Benchmark for chalcopyrite AgGaTe2

Bulk modulus
- calculated, HSE06+D3: 53 GPa
- calculated, PET-OMat-S (machine-learned potential): 39.91 GPa
- calculated, LDA: 54.66 GPa
- calculated, r²SCAN+rVV10: 49 GPa
- calculated, WC: 51.98 GPa
- calculated, MACE-MPA-0 (machine-learned potential): 37 GPa
- calculated, GGA-PBEsol: 49.16 GPa
- calculated, AFQMC on the volume (with the RPA's size correction): 49 GPa
- calculated, PET-MAD-S 1.6 (machine-learned potential): 45.33 GPa
- calculated, GGA-PBE: 43.3 GPa
- calculated, HSE: 44.6 GPa
- calculated, r²SCAN: 46.26 GPa
- calculated, PET-OMAD-S (machine-learned potential): 45.96 GPa
- calculated, the RPA on the bulk modulus (on r²SCAN's orbitals): 49 GPa
- lab: 35.7 GPa (chalcopyrite)
- lab: 41.21 GPa (powder)

Electronic dielectric constant
- calculated, r²SCANh: 8.85
- calculated, r²SCAN+rVV10 with independent particles and G0W0's gap, on the r²SCAN+rVV10 structure: 8.9
- calculated, HSE06+D3: 8.72
- calculated, r²SCAN+rVV10 with independent particles and HSE06's gap, on the r²SCAN+rVV10 structure: 9.23
- calculated, r²SCAN+rVV10 with independent particles and r²SCAN+rVV10's gap, on the r²SCAN+rVV10 structure: 10.4
- calculated, r²SCAN+rVV10 with independent particles and HSE06's gap: 9.22
- calculated, r²SCAN+rVV10 shifted to the HSE06 gap: 9.23
- calculated, r²SCAN: 9.92
- lab: 11.86 (chalcopyrite, in the basal plane)
- lab: 11 (along c, 300 K)

Volume
- calculated, r²SCAN+D3: 30.13 Å³/atom
- calculated, PET-OMAD-S (machine-learned potential): 30 Å³/atom
- calculated, r²SCAN+D4: 30.27 Å³/atom
- calculated, PET-MAD-S 1.6+D3(BJ) (machine-learned potential): 30.19 Å³/atom
- calculated, GGA-PBE: 31.63 Å³/atom
- calculated, GGA-PBEsol: 29.82 Å³/atom
- calculated, r²SCAN: 30.69 Å³/atom
- calculated, HISS: 30.43 Å³/atom
- calculated, PBE0: 30.81 Å³/atom
- calculated, HSEsol: 29.71 Å³/atom
- calculated, PET-OMat-S (machine-learned potential): 31.73 Å³/atom
- calculated, MACE-MPA-0+D3(BJ) (machine-learned potential): 30.23 Å³/atom
- calculated, BLYP: 34.07 Å³/atom
- calculated, B1WC: 29.56 Å³/atom
- lab: 29.51 Å³/atom (diffraction)

Formation energy
- calculated, PET-OMAD-S (machine-learned potential): -0.213 eV/atom
- calculated, AM05: -0.249 eV/atom
- calculated, PBE0: -0.415 eV/atom
- calculated, GGA-PBE: -0.286 eV/atom
- calculated, HSE: -0.403 eV/atom
- calculated, r²SCAN+D3: -0.307 eV/atom
- calculated, GGA-PBEsol: -0.227 eV/atom
- calculated, optB88-vdW: -0.24 eV/atom
- calculated, SCAN: -0.274 eV/atom
- calculated, PET-OMat-S (machine-learned potential): -0.292 eV/atom
- calculated, LAK: -0.391 eV/atom
- calculated, BLYP+D4: -0.216 eV/atom
- calculated, r²SCAN-L: -0.315 eV/atom
- calculated, BEEF-vdW: -0.281 eV/atom
- lab: -119.6 kJ/mol, or -0.3099 eV/atom (formation enthalpy, 298 K, EMF)
- lab: -140.2 kJ/mol, or -0.3633 eV/atom (formation enthalpy)